First-principles data

InGa5N5Sb (P3m1, trigonal)
functional: r2SCAN meta-GGA
density of states within about 0.4 eV of the Fermi level: 0.095 states/eV per atom

gallium tantalate (I41/amd, tetragonal)
functional: MACE-MPA-0 (machine-learned potential)
elastic constant C44: 67.56 GPa
Poisson's ratio (Hill average): 0.344
longitudinal speed of sound in a polycrystal: 6.661 km/s
transverse speed of sound in a polycrystal: 3.252 km/s
elastic Debye temperature: 484.2 K

cubic strontium titanate, at 20 GPa
functional: rigid-ion Morse (force field)
volume: 11.0 Å³/atom
expt.: SrTiO3 (Pm-3m) at ambient pressure: volume = 11.85 Å³/atom (diffraction)

Au2CuGe3 (P-3m1, trigonal)
functional: SevenNet-l3i5 (machine-learned potential)
remark: without LO-TO splitting
highest zone-center phonon frequency: 202 cm-1

PtNiGe2 (Pmn21), +3.6% shear strain between [010] and [001]
functional: DFT (PBE)
density of states within about 0.2 eV of the Fermi level: 0.302 states/eV per atom

K2CuFeCl6 (P4/mmm, tetragonal)
functional: AM05
formation energy: -1.23 eV/atom

BaSrSb4O12 (P2/m), +1.5% uniaxial strain along [100]
functional: DFT (PBEsol)
remark: doubtful
hole mass (harmonic mean over directions): 5.046 m_e

LiNbO3-type lithium tantalate
functional: DFT (PBE)
volume: 10.9 Å³/atom
expt.: volume = 10.56 Å³/atom (diffraction)

monoclinic hafnium oxide (P21/c, monoclinic)
functional: DFT (PBE)
formation energy: -3.56 eV/atom
expt.: formation enthalpy = -1113 kJ/mol (monoclinic, 298 K)

Pb2TiSnO6 (I4/m, tetragonal)
functional: SevenNet-0 (machine-learned potential)
remark: without LO-TO splitting
highest zone-center phonon frequency: 733 cm-1

CoFe (R-3m, rhombohedral), +1.5% uniaxial strain along [0001]
functional: PET-OMat-S (machine-learned potential)
volume: 11.4 Å³/atom
expt.: unstrained CoFe (Pm-3m): volume = 11.66 Å³/atom (diffraction)

altaite (lead telluride)
functional: rev-vdW-DF2
Poisson's ratio (Hill average): 0.246
longitudinal speed of sound in a polycrystal: 3.061 km/s
transverse speed of sound in a polycrystal: 1.776 km/s
elastic Debye temperature: 180.1 K
expt.: Poisson's ratio = 0.27 (cubic, 293 K, polycrystal average from single-crystal data), longitudinal speed of sound = 2900 m/s (NaCl type), transverse speed of sound = 1559 m/s, Debye temperature = 130 K (rock salt, 300 K)

TaNbO5 (Pmm2, orthorhombic), +1% uniaxial strain along [001]
functional: DFT (PBE)
lattice constant a: 3.854 Å
lattice constant b: 7.414 Å
lattice constant c: 6.284 Å
density: 6.546 g/cm³
mean distance to the nearest neighbour: 1.941 Å
shortest distance from O to its first shell of neighbours: 1.907 Å

Fe5Co4Mn (P4/mmm, tetragonal)
functional: r2SCAN meta-GGA
density of states within about 0.2 eV of the Fermi level: 0.400 states/eV per atom
spin polarisation near the Fermi level: -11.72 %
largest spin moment on one atom: 3.027 μB

RuCo4Cu (C2/m), +2.4% uniaxial strain along [100]
functional: DFT (PBE)
net magnetic moment: 1.06 μB/atom

ordered NiSi0.25Ge0.75 (Pm, monoclinic), -1.6% biaxial strain in the (100) plane
functional: r2SCAN meta-GGA
lattice constant a: 5.367 Å
lattice constant b: 3.342 Å
lattice constant c: 5.670 Å
density: 7.849 g/cm³
mean distance to the nearest neighbour: 2.305 Å
shortest distance from Si to its first shell of neighbours: 2.255 Å

GeSi2N4 (P21/m, monoclinic)
functional: DFT (PBEsol)
shortest distance from Si to its first shell of neighbours: 1.736 Å
longest distance from Si to its first shell of neighbours: 1.758 Å

ScBN2 (P3m1, trigonal)
functional: rev-vdW-DF2
hole mass (harmonic mean over directions): 1.108 m_e

LaTeF (P4/nmm)
functional: DFT (PBEsol)
hole mass (harmonic mean over directions): 0.378 m_e
shear modulus (Hill average): 38.19 GPa
Young's modulus (Hill average): 98.12 GPa
elastic constant C11: 118.5 GPa
elastic constant C12: 56.82 GPa

PbCdSe2 (P-6m2, hexagonal)
functional: DFT-LDA
volume: 31.4 Å³/atom

Li2PdCd (Fm-3m, cubic), on the lattice of Li2PdAg
functional: DFT (PBE)
lowest optical phonon at the zone centre (negative if imaginary): 102.9 cm⁻¹

Cu2CdGeO4 (I4mm), on the lattice of Cu2CdSnO4
functional: r2SCAN meta-GGA
density of states within about 0.2 eV of the Fermi level: 0.380 states/eV per atom

rock-salt PbSe (Fm-3m)
functional: GW (G0W0@PBE)
computed smallest direct gap: 0.594 eV
expt.: smallest direct gap = 0.29 eV (rocksalt, 300 K)

TiO2 (P6222), -4.5% biaxial strain in the (11-20) plane
functional: DFT (PBEsol)
energy relative to the unstrained cell: 21.14 meV/atom
mean in-plane stress, positive in tension: -3.554 GPa